DFT results

- rhombohedral TiBiFeRuO6 (space group R3): PW91 magnetic moment per atom 0.5 Bohr magnetons per atom
- orthorhombic Fe3NiSi2 (space group Amm2), (0 1 0) slab, 7.8 Å slab: r2SCAN meta-GGA magnetic moment per atom 1.2 Bohr magnetons per atom
- FeSi-type manganese monosilicide, (0 0 1) slab, 4.5 Å slab: DFT (PBE) magnetic moment per atom 1.1 Bohr magnetons per atom
- orthorhombic Fe2PtPd (space group Pmmm), (1 1 0) slab, 6.5 Å slab: vdW-DF magnetic moment per atom 1.7 Bohr magnetons per atom
- CoS2 (space group Pa-3): DFT (PBE) magnetic moment per atom 0.3 Bohr magnetons per atom [measured: saturation moment per atom = 0.3167 μB (cubic pyrite, single crystal, 2 K, SQUID magnetometry)]
- monoclinic HfVSe4 (space group C2/m), atomically thin sheet, 2-layer-thick film: rSCAN magnetic moment per atom 0.2 Bohr magnetons per atom
- CoCu (space group C2/m), (100) surface, 16.2 Å film: DFT (PBEsol) magnetic moment per atom 0.8 Bohr magnetons per atom
- tetragonal CoNiCu (space group I4mm), (1 1 0) slab, 8.7 Å slab: r2SCAN meta-GGA magnetic moment per atom 0.9 Bohr magnetons per atom